First-principles data

r2SCAN+rVV10 gives In3AsTe2Br2 [P3m1] a conduction-band density of states effective mass of 0.17 m₀, a smallest principal value of the conduction-band effective mass tensor of 0.10 m₀, an effective electron mass m_n* in the direction of largest mass of 0.59 m₀, an interband spacing to the next-higher band at the electron band edge of 0.66 eV, a valence-band DOS effective mass of 1.79 m₀ and a m_h* along the lightest direction of 0.64 m₀.
r2SCAN+rVV10 predicts that BS [Pnnm] has a maximum eigenvalue of the hole effective-mass tensor of 1.16 m₀, a vertical energy spacing from the valence band edge to the next band below of 0.43 eV, a smallest splitting between the lowest and next conduction bands near the conduction band minimum of 0.00 eV and a smallest separation ΔE_min to the next band for near-edge hole states of 0.00 eV. When BS (R-3m) is measured, the hole mass is 0.93 m_e (in the basal plane, 295 K, micro-ARPES).
r2SCAN gives orthorhombic LiCu2O3 [Pmmn] a total magnetic moment per atom of 0.00 μ_B/atom.
PBEsol gives L12 ZrAl3 [Pm-3m] a total magnetic moment per atom of 0.00 μ_B/atom.
r2SCAN+rVV10 predicts that monoclinic Cs4SnSiP4 [C2] has an elastic shear modulus of 7.2 GPa and a Young's modulus of elasticity of 19.2 GPa.
r2SCAN, averaged at 300 K predicts that cubic Na3HTe [Pm-3m] has an avg. m_h* of 0.86 m₀.
r2SCAN+rVV10 predicts that K2Sn2O3 [I213] has a calculated band-gap energy of 1.36 eV.
r2SCAN predicts that LiAg7 [Fm-3m] has a volume per atom of 17.1 Å3/atom.
r2SCAN predicts that rhombohedral Cs3Au3Sb2 [R-3m] has a high-frequency relative permittivity of 7.30.
r2SCAN+rVV10 predicts that monoclinic K2Mg2O3 [P2_1/c] has a formation energy from the elements of -2.23 eV/atom.
PET-OMAD, anharmonic (SCPH), at 300 K (on a structure that the potential relaxed and DFT didn't) gives K2CdF4 [I4/mmm] (temperature: 300) a volume at 300 K from SCPH with a machine-learned potential of 18.59 Å3/atom.
r2SCAN, for the best-conducting or the mean polarisation predicts that orthorhombic AgAlGe [Ama2] has a lowest plasmon energy ħω_p (highest-conductivity or averaged polarization) of 14.83 eV.
r2SCAN gives Heusler LiNi2Sn a r2SCAN electron-phonon resistivity at 300 K in the lowest-resistivity direction of 9.92 μΩ cm, a ρ_max/ρ_min over crystal directions in r2SCAN of 1, a ρ_ph(77 K) from Ziman's formula with r2SCAN of 1.97 μΩ cm, a temperature coefficient of resistivity (TCR) due to electron-phonon scattering at 300 K, calculated with r2SCAN of 0.35 % per K, an electron transport lifetime τ_tr at 300 K (Drude model, r2SCAN) of 11.7 fs and a r2SCAN plasma frequency of 6.50 eV.
r2SCAN predicts that HgIn2O4 [Fd-3m] has a volume per atom of 14.3 Å3/atom.
r2SCAN+rVV10 gives orthorhombic Cs2ZnTe2 [Ibam] a pressure dependence of the mean index of refraction d⟨n⟩/dP of 31.23 10⁻³ per GPa, a maximum acousto-optic figure of merit M_2 for longitudinal waves of 39.29 10⁻¹⁵ s³/kg and a largest Brillouin scattering figure of merit n⁷p²/ρv of 454 10⁻⁹ m² s/kg.
PBEsol gives cubic NaRh2Ge [Fm-3m] a calculated density of 9.02 g/cm3 and a D(E_F) of 0.33 per eV per atom.